First-principles data

Compound & Space group & Functional & Volume per atom [Å³ per atom] & experiment \\
\hline
HgWI$_{6}$ & P$\bar{1}$ & HSE06+D3 & 37.3 & - \\
SnNbF$_{6}$ & R$\bar{3}$ & r²SCAN+rVV10 & 14.6 & - \\
ZnZrO$_{3}$ & R3c & r2SCAN meta-GGA & 11.7 & - \\
Ta$_{2}$O$_{5}$ & I4$_{1}$/amd & r²SCAN+U+rVV10 & 13.7 & Ta2O5 (Pmmm): volume 12.73 Å³/atom (diffraction) \\